Y2Ru2O7 pyrochlore: theory against experiment

Lattice constant a
- calculated, r²SCAN: 10.16 Å
- calculated, GGA-PBEsol: 10.07 Å
- calculated, LDA: 9.982 Å
- expt.: 10.143 Å (X-ray powder diffraction)
- expt.: 10.143 Å (pyrochlore, neutron powder diffraction)

Curie-Weiss temperature
- calculated, r²SCAN: -450 K
- expt.: -1100 K (pyrochlore)